TiHf4S6Se4 in P3m1, #156, -1% uniaxial strain along [1-100] by PBEsol+DMFT => calculated bandgap 0.3 eV
CoY in Cmcm, #63, on the lattice of YGe by optB88-vdW+SOC => near-Fermi-level density of states (DOS, window half-width ≈ 0.2 eV) 1.076 states/eV per atom, largest local magnetic moment (spin contribution) 0.688 μB, largest orbital moment magnitude on any atom 0.042 μB
MgSn3O4 in Amm2 by HLE17 => conduction-band effective mass 0.39 m₀
MoV4Zr in F-43m, #216 by GAM (remark: without LO-TO splitting) => ω_max(Γ) 365 cm-1
VRu2Zn in P4/mmm by PET-OMAD-S (machine-learned potential) (remark: without LO-TO splitting) => ω_max(Γ) 280 cm-1
α-Ti in P63/mmc, #194, -0.5% uniaxial strain along [11-20] by MEAM (force field) => volume 18 Å³ per atom; vs experiment: unstrained Ti (P63/mmc): volume 17.66 Å³/atom (diffraction)
Cu2Ba in Cmmm, #65 by DFT (r2SCAN) => crystal density 5.961 g/cm^3, mean nearest-neighbor separation 2.797 Å, mean interatomic distance between copper and its 3 nearest neighbouring atoms 2.512 Å
AgInSnO4 in I-4 by DD-RSH-CAM+SOC => calculated min. direct gap 3.342 eV
IrTa2 in I4/mmm, #139, on the lattice of Zr2Ir by DFT (PBEsol) => lowest zone-center optical phonon frequency (negative if imaginary) 54.11 cm-1
RuFrCl6 in R-3, #148 by HSE12 (remark: not the ground state) => largest local magnetic moment (spin contribution) 2.108 μB
SiC in Imm2 by DFT (r2SCAN) => lowest zone-center optical phonon frequency (negative if imaginary) 324.5 cm-1, directionally averaged lattice thermal conductivity κL at 300 K 270.7 W m-1 K-1, isotropic average of the lattice thermal conductivity tensor at 300 K in the absence of isotopic disorder 293.9 W m-1 K-1; vs experiment: SiC (hexagonal (listed as wurtzite), P63mc): thermal conductivity 4.9 W/(cm K), or 490 W/(m K)
cubic BAs in F-43m, +0.8% uniaxial strain along [110] by GFN1-xTB (tight binding) (remark: without LO-TO splitting) => ω_max(Γ) 702 cm-1; vs experiment: unstrained BAs (zinc blende, F-43m): highest zone-centre phonon 697.7 cm⁻¹ (single crystal, Raman spectroscopy)
VW2B4 in Immm, #71 by PET-OMAD-S (machine-learned potential) => bulk elastic modulus 296 GPa
VHfCa2N4 in P2/m, #10 by BEEF-vdW => calculated bandgap 0.0 eV
CdLiNaSiS2Se2 in P1, #1 by DFT (r2SCAN) (remark: without LO-TO splitting) => ω_max(Γ) 516 cm-1
AlGa2As2Sb5 in R3m, #160 by DFT-LDA => volume 29 Å³ per atom
Al2NiPt3Y2 in P3m1, #156 by DFT (r2SCAN) => volume 18 Å³ per atom
Zn2Ge3O8 in C2/m, #12 by DFT-LDA (remark: doubtful: it includes the strain energy of another functional's geometry) => E_f -1.9 eV atom⁻¹
SnRbAs in R3m, #160 by PBEsol+D3(BJ) => E_f -0.4 eV atom⁻¹
SrC2-II in C2/c by DFT (r2SCAN) (remark: doubtful: two programs disagree under PBEsol) => unit cell dimension c 7.719 Å; vs experiment: a = 7.045, b = 4.468, c = 7.684 Å (powder X-ray diffraction, on the paper's own axes)
RuYNaH6 in F-43m, #216 by hybrid DFT (HSE06) => calculated min. direct gap 3.998 eV
LaLu2Zn in P4mm by AM05 => near-Fermi-level density of states (DOS, window half-width ≈ 0.2 eV) 1.078 states/eV per atom, average vF 2.850 10⁵ m/s
CrTa in Pm-3m, #221 by PBEsol+DMFT => calculated bandgap 0.0 eV
Bi2ScNaO6 in R3, #146 by RPA@r²SCAN => E_f -1.9 eV atom⁻¹
Mg4S3O5 in R3, #146 by r²SCAN+D3(BJ)-ATM (remark: doubtful) => conduction-band effective mass 1.31 m₀
GaS in R3m by PBEsol on HSE06 bands + spin-orbit coupling (remark: doubtful: differences from other cells or methods may come from unequal k-meshes, smearings or other settings) => isotropically averaged electron mobility μe at 300 K 92.47 cm² V⁻¹ s⁻¹, basal-plane electron mobility at 300 K 96.81 cm² V⁻¹ s⁻¹, electron mobility along the c axis at 300 K 83.80 cm² V⁻¹ s⁻¹, hole mobility μh at 300 K (averaged over directions) 67.09 cm² V⁻¹ s⁻¹, hole mobility perpendicular to the c axis at 300 K 21.11 cm² V⁻¹ s⁻¹, μh along c at 300 K 159.1 cm² V⁻¹ s⁻¹; vs experiment: GaS (P63/mmc): electron mobility 25 cm²/(V s) (single crystal, 298 K, Hall mobility, n-type, under illumination, photo-Hall effect), electron mobility 12 cm²/(V s) (Hall mobility), hole mobility 80 cm²/(V s) (295 K), hole mobility 80 cm²/(V s)
Sn2CdZnP3As in P1, #1, +2% biaxial strain in the (001) plane by MACE-MPA-0 (machine-learned potential) => volume 26 Å³ per atom
Zn3HgCsAs3 in Pmm2, #25 by DFT (r2SCAN) => lowest zone-center optical phonon frequency (negative if imaginary) -62.69 cm-1
Sn2CN4 in Aea2 by r²SCAN+D3(BJ) (remark: doubtful) => harmonic mean of the directional hole effective masses 2.740 m₀
In2Au2Ba in I4/mmm, #139 by PET-OMAD-S (machine-learned potential) (remark: without LO-TO splitting) => ω_max(Γ) 138 cm-1
SnCdCuAgSe2S2 in P1, #1 by DFT (PBEsol) (remark: doubtful: the gap is so narrow that the bands may be crossed or inverted) => calculated bandgap 0.0 eV
Sc2GeS4 in R-3m, #166 by PET-OMat-S+D3(BJ) (machine-learned potential) => E_f -0.9 eV atom⁻¹